Computed values

trigonal CrSSe (space group P3m1, no. 156), under biaxial strain of +0.5% in the (0001) plane; rev-vdW-DF2; strain along the (0001) plane normal: -0.486 %
FeB-type TiSi (space group Pnma); DFT-PBE; density of states within about 0.2 eV of the Fermi energy: 0.287 states/eV per atom
SmSI-type hafnium nitride chloride, under biaxial strain of +0.5% in the (0001) plane; r²SCANh; calculated energy gap: 3.2 eV; vs observed: unstrained HfNCl (β, R-3m): band gap = 3.5 eV (indirect, approximate)
TiTaNbC3 (space group P-3m1), P-3m1 order with 0% unlike pairs; PET-OMat-S (machine-learned potential); heat of formation: -0.7 eV/atom
cubic CsRbYTlCl$_6$ (space group F$\bar{4}$3m, no. 216); DFT-PBEsol; electron effective mass: 0.70 m₀
Sc5GaN6 (space group P4/mmm); DFT-r2SCAN; lowest zone-center optical phonon frequency (negative if imaginary): -112.5 1/cm
β-silicon tetrabromide; DFT (LDA); electron effective mass: 0.55 m₀
Cd$_2$PI, ultrathin sheet; DFT-HSE06 (remark: doubtful); E$_{vac}$ − E$_{VBM}$: 4.7 eV
orthorhombic FeCoPtNi (space group Pmmm, no. 47); DFT-PBEsol (remark: doubtful); ⟨v$_F$⟩: 3.413 10⁵ m/s
hexagonal LuH$_3$O$_3$ (space group P6$_3$, no. 173); DFT-PBEsol; calculated smallest direct gap: 3.780 eV
CaCl2-type CaBr2 (space group Pnnm), +1.2% biaxial strain in the (100) plane; MACE-MPA-0 (machine-learned potential) (remark: doubtful); elastic strain energy: 0.872 meV/atom; mean in-plane stress σ$_∥$ (positive = tensile): 0.342 GPa
pyrochlore Lu2Zr2O7 (space group Fd-3m); r²SCAN+rVV10; heat of formation: -3.8 eV/atom
tetragonal Mg$_5$Zn$_2$O$_7$ (space group I4/mmm, no. 139), uniaxial strain ε = -1.2% along [001]; DFT-PBE; mean lateral strain ε$_{lat}$: 0.367 %
rhombohedral Sn$_2$NCl (space group R$\bar{3}$m, no. 166); DFT-PBE; V/N: 21 Å³ per atom
tetragonal ThFe$_4$Al$_8$ (space group I4/mmm, no. 139), uniaxial strain ε = +1.5% along [110]; DFT-PBEsol; density of states within about 0.4 eV of the Fermi energy: 0.583 states/eV per atom; electron spin polarization in an energy window around E$_F$: -28.52 %; highest spin magnetic moment among all atomic sites: 1.412 Bohr magnetons; elastic strain energy: 2.201 meV/atom; uniaxial stress σ (positive in tension): 3.175 GPa; vs observed: unstrained ThFe4Al8 (I4/mmm): ordered moment = 1 μB (powder, for Fe, 1.5 K, neutron diffraction)
CGeSi4 (space group Imm2); DFT-PBEsol; maximum distance from Ge to its first-shell neighbors: 2.329 Å
monoclinic CoPtNi$_2$Si$_4$ (space group Pm, no. 6); DFT-PBE; V/N: 13 Å³ per atom
Mg3Cu5 (space group C222); DFT-PBEsol; calculated energy gap: 0.0 eV
monoclinic ZrTaNb$_5$N$_7$ (space group Cm, no. 8); SCAN; density of states within about 0.4 eV of the Fermi energy: 0.339 states/eV per atom
WS2 (space group P63/mmc); DFT (LDA) (remark: without LO-TO splitting); highest Γ-point phonon frequency: 441 1/cm; vs observed: highest zone-centre phonon = 438 cm⁻¹ (at 300 K, by infrared reflectance, on a pressed pellet)
WGeV (space group I4mm); SevenNet-l3i5 (machine-learned potential) (remark: without LO-TO splitting); highest Γ-point phonon frequency: 223 1/cm
monoclinic TiTaC$_2$ (space group C2/m, no. 12), uniaxial strain ε = +0.75% along [001]; PET-OMAD-S (machine-learned potential); elastic strain energy: 0.622 meV/atom; uniaxial stress σ (positive in tension): 2.657 GPa
HfZrGe2O8 (space group I-4), +0.8% biaxial strain in the (001) plane; HSE06@PBE; calculated smallest direct gap: 5.774 eV
orthorhombic Ti$_4$ZrN$_5$ (space group Immm, no. 71); PET-MAD-S 1.6 (machine-learned potential); lowest zone-center optical phonon frequency (negative if imaginary): 153.5 1/cm